YSc5AlN7 (space group R3m); MACE-MPA-0 (machine-learned potential); volume: 12 A^3/atom
titanium dioxide (space group Fd-3m); CHGNet 0.3.0 (machine-learned potential); volume: 13 A^3/atom [experiment: TiO2 (P42/mnm): volume 10.38 Å³/atom (diffraction)]
PtPdCd2H8 (space group C2/m); r2SCAN meta-GGA; volume: 10 A^3/atom
HgLaMg2P3 (space group P63/mmc), ε_[11-20] = -1.2%, uniaxial; CHGNet 0.3.0 (machine-learned potential); volume: 24 A^3/atom
Pt3Ba2 (space group R-3m); DFT-LDA; volume: 27 A^3/atom
SnGe4 (space group R3m); GFN1-xTB (tight binding); volume: 26 A^3/atom
TiMnGa (space group I4mm); DFT (PBEsol); volume: 13 A^3/atom
CdZnPt2Ba2 (space group C2/m); PET-MAD-S 1.6 (machine-learned potential); volume: 27 A^3/atom
VGaFe2 (space group Fm-3m), (001) in-plane biaxial strain of -1.5%; HSE06 hybrid DFT; volume: 11 A^3/atom
InGaSrS4 (space group P4/nbm); r2SCAN meta-GGA; volume: 25 A^3/atom
SnAuZrHf5 (space group Pmm2); DFT (PBEsol); volume: 20 A^3/atom
IGZO (space group R3m); r2SCAN meta-GGA; volume: 12 A^3/atom